Computed values

Formula; Space group; System; Theory; Remark; Result; measured
Rb2PbS2; Ibam, no. 72; -; PBEsol; -; volume per atom 35.2 Å3/atom; -
FePd5; R32, no. 155; -; PBEsol+DMFT; -; computed E_gap 0.00 eV; -
Fe5CoPd2Ni2; P4/mmm, no. 123; (001) biaxial strain, ε = +2%; HSE06; doubtful: it relaxed to a cell whose proportions differ from the given one's by over 8%; "DOS within ~0.2 eV of EF 0.288 states/eV per atom; spin polarization ratio near the Fermi energy -23.00 %; largest on-site spin moment 3.604 μ_B; E(ε) − E(0) 6.480 meV/atom; average in-plane stress (σxx + σyy)/2 (tensile > 0) 1.318 GPa"; -
KFeO6I; P312, no. 149; under 5 GPa; MS2; -; magnetic moment per atom 0.22 Bohr magnetons per atom; -
RuPt6Ag3; P3m1; -; HSE12; -; computed E_gap 0.00 eV; -
VB (vanadium monoboride); I41/amd, no. 141; under 10 GPa; revTPSS; -; computed E_gap 0.00 eV; VB (Cmcm) at ambient pressure: band gap 0 eV (metallic, no gap)
Fe4PtPd3; P4/mmm, no. 123; cell parameters taken from Fe4CoPd3; PBEsol; -; magnetic moment per atom 1.61 Bohr magnetons per atom; -
ST12 silicon; -; -; Tersoff (force field); -; volume per atom 19.1 Å3/atom; Si (Fd-3m): volume 20.02 Å³/atom (300 K, diffraction)
Ta2In3; P4/m, no. 83; -; PBEsol+SOC; -; DOS within ~0.2 eV of EF 0.590 states/eV per atom; -
Mn5Fe3; Cmmm, no. 65; -; r2SCAN; -; magnetic moment per atom 3.40 Bohr magnetons per atom; -
ZrTiZnGa; I-4m2; -2.4% biaxial strain in the (001) plane; v2-sregTM; -; "DOS within ~0.2 eV of EF 0.780 states/eV per atom; avg. Fermi velocity vF 3.512 10⁵ m/s"; -
C2HCl5; Pnma, no. 62; -; HSE06+D3(BJ); -; computed smallest direct gap 6.064 eV; -